{"formula": "trigonal In2AlAs3", "sg": "P3m1", "xc": "LDA", "computed Eg [eV]": 0.00}
{"formula": "ScInN2", "sg": "R-3m", "case": "(11-20) surface, 4.9 Å film", "xc": "PBEsol", "avg. NN distance rNN [Å]": 2.181, "vertical distance between the film's topmost and bottommost nuclei [Å]": 3.274, "separation of the closest pair of atoms [Å]": 2.083}
{"formula": "InGaSb2", "sg": "Pmn21", "xc": "PET-OMat-S (machine-learned potential)", "V/N [Å³/atom]": 33.1}
{"formula": "RuIr2Si6", "sg": "P-3m1", "case": "neutral Ir vacancy, 36-atom cell, from the pure elements", "xc": "r²SCAN", "remark": "doubtful", "formation energy E_f [eV]": 2.59}
{"formula": "monoclinic ordered Ta0.25Nb0.75As0.25P0.75", "sg": "Cm", "case": "(010) facet, 6.7 Å film", "xc": "PBEsol", "avg. NN distance rNN [Å]": 2.460, "vertical distance between the film's topmost and bottommost nuclei [Å]": 5.553, "separation of the closest pair of atoms [Å]": 2.391}
{"formula": "1T-PtSSe", "case": "sheet, 1 layer", "xc": "PBE+D3(BJ)", "ΔEf [eV/atom]": -0.25}
{"formula": "wurtzite MgSe", "sg": "P63mc", "case": "(10-10) surface, 11.0 Å film", "xc": "r²SCAN+D3(BJ)", "IP [eV]": 6.53}
{"formula": "rhombohedral Sb2Te3", "sg": "R-3m", "case": "sheet, 3 layers", "xc": "r²SCAN", "reciprocal of the direction-averaged inverse hole effective mass [m₀]": 0.111}
{"formula": "trigonal TiNb2CN2", "sg": "P-3m1", "case": "neutral antisite nitrogen on the carbon sublattice, 24-atom cell, from the pure elements", "xc": "PBE", "formation energy E_f [eV]": -0.87}
{"formula": "tetragonal MgMnGe", "sg": "P4/nmm", "case": "(001) facet, 19.3 Å film", "xc": "PBE", "magnetization M [μB per atom]": 0.67}
{"formula": "monoclinic ordered Ga0.2Al0.8As", "sg": "Cm", "case": "aluminum-site lead (site 4 of 4), 1 in 20", "xc": "PBEsol", "remark": "doubtful", "total spin magnetic moment of the cell [μ_B]": 0.155, "largest local spin magnetic moment μ_spin [μ_B]": 0.014}
{"formula": "trigonal NbWS3Se", "sg": "P3m1", "case": "neutral missing sulfur atom (site 2 of 3), 24-atom cell", "xc": "PBE+D3(BJ)", "remark": "doubtful", "density of states within about 0.4 eV of the Fermi energy [states/eV per atom]": 0.429}
{"formula": "trigonal In2AlAsSb2", "sg": "P3m1", "xc": "PBE", "cell parameter a [Å]": 4.480, "unit cell dimension c [Å]": 10.97, "volumetric mass density [g/cc]": 5.005, "avg. NN distance rNN [Å]": 2.688, "separation of the closest pair of atoms [Å]": 2.661}
{"formula": "orthorhombic ordered Sn0.5Ge1.5SiN4", "sg": "Imm2", "case": "silicon-site aluminum, 1 in 4", "xc": "PBE+D3(BJ)", "computed maximum gap around the Fermi energy [eV]": 2.151, "computed energy separation between the highest filled and lowest empty states [eV]": 0.000}
{"formula": "orthorhombic ordered GeS0.5Se0.5", "sg": "Pmc21", "case": "sheet, 1 layer", "xc": "LDA", "IP [eV]": 4.87, "experiment": "GeS0.5Se0.5 (alloy, Pnma): ionisation energy = 5.6 eV (XPS)"}
{"formula": "trigonal ordered HgS0.5Te0.5", "sg": "P3m1", "xc": "PBEsol", "cell parameter a [Å]": 4.380, "unit cell dimension c [Å]": 7.214}